DFT results

Calculations on Zr₅TiZn₃ in #193 with r2SCAN yield a magnitude of e²qQ/h at the Zn site of 2.73 MHz and a frequency of the uppermost Zn NQR line of 0.753 MHz.

Calculations on BaCa₂P₂ in #164 with HSE06 yield a theoretical lowest direct bandgap of 2.25 eV and a theoretical E_gap with SO coupling of 2.16 eV.

Calculations on Cu5Ge in R32 with r2SCAN yield a 3d orbital population per Cu atom (occupied states) of 9.8, an occupied Cu 3d band center relative to the Fermi level of -3.32 eV, a 4s orbital population per Ge atom (occupied states) of 1.6, an occupied Ge 4s band center relative to the Fermi level of -9.36 eV, a 4p orbital population per Ge atom (occupied states) of 3.4 and an occupied Ge 4p band center relative to the Fermi level of -4.59 eV.

Calculations on ordered AuBr₁.₅Cl₀.₅ in #2 with r2SCAN+rVV10 yield a shortest Au–Cl bond length of 2.29 Å and a shortest Au–Br bond length of 2.40 Å.

With r2SCAN, we obtain for BiCdS₂Br in #12 a second-order elastic constant C44 of 18.8 GPa, a second-order elastic constant C55 of 21.6 GPa, a second-order elastic constant C66 of 26.1 GPa, a second-order elastic constant C15 of 4.0 GPa, a second-order elastic constant C25 of 4.4 GPa and a second-order elastic constant C35 of -1.5 GPa.

Calculations on Sr6PdAu5 in Cmmm with r2SCAN yield a 4d orbital population per Pd atom (occupied states) of 9.7, an occupied Pd 4d band center relative to the Fermi level of -2.52 eV, a 5d orbital population per Au atom (occupied states) of 9.9 and an occupied Au 5d band center relative to the Fermi level of -4.67 eV.

With r2SCAN, we obtain for In₆SnBi in #123 a R(450 nm) of 83 %, a R(550 nm) of 83 %, a R(633 nm) of 84 % and a R(650 nm) of 84 %.

Calculations on MgAlH₅ in #20 with r2SCAN shifted to the HSE06 gap yield an energy at which direct absorption first reaches 1 per micrometre of 5.12 eV, a theoretical offset of the absorption onset above the band gap of 0.73 eV, an energy at which direct absorption first reaches 10 per micrometre of 5.74 eV, an α_direct at λ = 589 nm of 0.00 per μm and an ideal PCE at 0.5 μm absorber thickness (direct transitions only) of 0.0 %.

With r2SCAN+U, we obtain for Ba3CuNb2O9 in C2/m a largest local spin moment inside an integration sphere of 0.74 μB.

With r2SCAN, we obtain for La₃FeGa₅ in #189 a volume per atom of 23 Å3/atom.

Calculations on NdCrGe₃ in #194 with r2SCAN yield a volume per atom of 19 Å3/atom. When it is measured, the volume is 18.50 Å³/atom (295 K, diffraction).

Calculations on Ba₂Mg₆Ag₃ in #189 with r2SCAN yield a density of states at the Fermi level of 0.62 per eV per atom.